Calculated properties

formula & space group & system & method & computed band-gap energy [eV] & experimental value \\
\hline
In$_4$AlSb$_5$ & I$\bar{4}$m2, no. 119 & - & DFT (LDA) & 0.00 & - \\
In3GaTe3Se & - & sheet & PBEsol+D3(BJ) & 0.95 & - \\
In$_3$Al$_2$As$_5$ & C2/m, no. 12 & - & DFT-HSE06 & 0.00 & - \\
Sc$_6$CuAuAl$_4$ & I4/mmm, no. 139 & - & HSE12s & 0.00 & - \\
In2AlSb3 & Imm2 & (010) surface, 13.5 Å film & vdW-DF3-opt2 & 0.67 & - \\
Pd$_3$Se & I$\bar{4}$, no. 82 & (100)-oriented surface, film 12.6 angstroms in thickness & DFT-r2SCAN & 0.00 & - \\
Ba3LaS4 & P2/c & (110) surface, 11.1 Å film & DFT-HSE06 & 0.00 & - \\
PdGa$_3$ & Cmcm, no. 63 & - & DFT-HSE06 & 0.00 & - \\
AgCuGa$_2$Se$_4$ & I$\bar{4}$, no. 82 & - & DFT-HSE06 & 1.32 & - \\
Zr$_3$PdAu$_2$Zn$_3$ & P$\bar{6}$2m, no. 189 & (10$\bar{1}$0)-oriented surface, film 6.4 angstroms in thickness & DFT-HSE06 & 0.00 & - \\
scandium digermanide (ScGe$_2$) & Cmcm, no. 63 & (100)-oriented surface, film 7.7 angstroms in thickness & optB86b-vdW & 0.00 & bulk ScGe2 (Cmcm): band gap = 0 eV (a metal, no gap) \\
In$_4$AlP$_4$Sb & Imm2, no. 44 & - & DFT-HSE06 & 0.99 & - \\